Computed values

| crystal | space group | system | functional | remark | result | experiment |
|---|---|---|---|---|---|---|
| WHfO5 | C2 | - | r2SCAN meta-GGA | - | electron effective mass m* 2.33 m_0 | - |
| GeSi2S6 | C222 | - | DFT (PBE) | - | volume 28.1 Å³ per atom | - |
| PdPtSi2 | P21/m | - | DFT (PBEsol) | - | minimum first-shell coordination distance d_min of Pt 2.429 Å; maximum first-shell Pt–neighbour separation r_max 2.913 Å | - |
| Hf4Zr3Sn | Pmm2 | -1% uniaxial strain along [010] | DFT (PBEsol) | - | maximum first-shell Hf–neighbour separation r_max 3.205 Å; mean ε_trans 0.303 % | - |
| VLi8O6 | R-3 | (0001) plane strained biaxially by +2% | SCAN | doubtful | DOS within ~0.4 eV of EF 0.189 states/eV per atom; spin polarization P close to the Fermi level 100 % | - |
| In2SbI | P63mc | +2% biaxial strain in the (0001) plane, other dimensions held | PBE+D3(BJ) | - | mean NN distance 2.960 Å; minimum first-shell coordination distance d_min of I 3.167 Å; maximum first-shell I–neighbour separation r_max 3.167 Å | - |
| VMoO5 (vanadyl molybdate) | P4/n | (001) plane strained biaxially by -2.4% | HSE06 hybrid DFT | - | largest local magnetic moment (spin contribution) 1.002 Bohr magnetons | unstrained VMoO5 (P4/n): ordered moment 0.41 μB (for V, 2 K, neutron powder diffraction) |
| Ti3Hf2CN4 | R3m | (0001) plane strained biaxially by -2% | DFT (PBE) | - | lattice strain Δd/d0 of the (0001) planes 1.462 % | - |
| Ge2SeCTe5 | P3m1 | - | r²SCAN+rVV10 | - | volume 25.0 Å³ per atom | - |
| K2Na2PBr | P4mm | - | HSE06@PBE | - | calculated E_gap 0.86 eV | - |
| NbTaAl2O8 | Cm | - | WC | - | harmonic average of the effective mass of holes over crystal directions 2.734 m_0; Voigt–Reuss–Hill shear modulus 78.67 GPa; Young's modulus E in the Hill approximation 206.8 GPa; Poisson's ratio (Voigt–Reuss–Hill average) 0.314; longitudinal acoustic velocity (polycrystalline average) 7.388 km s⁻¹ | - |
| L11 PdPt | - | at p = 3 GPa | AM05 | - | DOS within ~0.2 eV of EF 1.824 states/eV per atom; average Fermi velocity 3.555 10⁵ m/s | - |
| W4Se7Te | Pm | +1.6% biaxial strain in the (001) plane, other dimensions held | PET-OMat-S+D3(BJ) (machine-learned potential) | - | E_strained − E_unstrained 6.864 meV atom⁻¹; ⟨σ∥⟩ (tension positive) 3.244 GPa | - |
| Cr3SnO8 | C2/m | - | r2SCAN meta-GGA | - | total magnetic moment per atom 0.50 μB per atom | - |
| Ti3Pt2NiGe3 | I-4m2 | +2.4% biaxial strain in the (001) plane | PET-OMat-S (machine-learned potential) | - | E_strained − E_unstrained 11.46 meV atom⁻¹; ⟨σ∥⟩ (tension positive) 4.437 GPa | - |
| cubic lanthanum aluminium oxide | Pm-3m | (001) plane strained biaxially by +1.5% | DFT (PBE) | - | calculated min. direct gap 3.274 eV | unstrained LaAlO3 (R-3c): band gap 5.6 eV (single crystal, optical measurement) |
| NiCo2Fe | R-3m | - | r²SCAN+rVV10 | - | DOS within ~0.2 eV of EF 1.035 states/eV per atom; average Fermi velocity 2.814 10⁵ m/s; spin polarization P close to the Fermi level -75.05 %; largest local magnetic moment (spin contribution) 2.789 Bohr magnetons | - |
| Sn3Ge5S4Se4 | - | 2D sheet, ε_biax = +2% in plane | DFT (PBEsol) | - | harmonic average of the effective mass of holes over crystal directions 0.270 m_0; E_strained − E_unstrained 5.292 meV atom⁻¹; mean in-plane 2D stress (positive = tensile) 2.091 N/m | - |
| HfLi8O6 | R-3 | at p = 2.5 GPa | DFT (PBEsol) | - | volume 8.5 Å³ per atom | - |
| HgCaMg2O4 | R3m | at p = 10 GPa | PBE+D3(BJ) | - | calculated min. direct gap 1.639 eV | - |
| MoWS4 | - | 2D sheet | HSE06@PBE | - | calculated min. direct gap 2.396 eV | - |
| AlGaAs2 | P3m1 | (0001) plane strained biaxially by +3.6% | r2SCAN meta-GGA | - | electron effective mass m* 0.14 m_0 | - |
| ZrCl4 (zirconium chloride) | P2/c | (010) plane strained biaxially by +0.75% | PBE+D3(BJ) | - | static relative permittivity 6.1 | - |
| Co2LaGe2 | I4/mmm | - | PET-OMat-S (machine-learned potential) | - | volume 17.3 Å³ per atom | - |